First-principles data

ZrSiC2 (R3m), (11-20) surface, 9.9 Å film by LDA → EA 3.19 eV
SnGeSe2 (P21/m), sheet, 2 layers by HSE06@PBE → ionization potential 4.93 eV
SrSbBr(1 0 0) surface (Fdd2, #43), 3.7 Å thick layer by GGA-PBE (remark: doubtful: the cells may differ in a second way, such as a distortion that only some of them made, so their differences needn't come from the stated change) → EA 2.97 eV
MgZn3O4(11-20) surface (P3m1, #156), 6.6 Å thick layer by HSE06@PBE → calculated band gap 3.46 eV; vs expt.: Mg0.25Zn0.75O (alloy, wurtzite, P63mc): band gap = 3.8 eV (film, 300 K, optical absorption)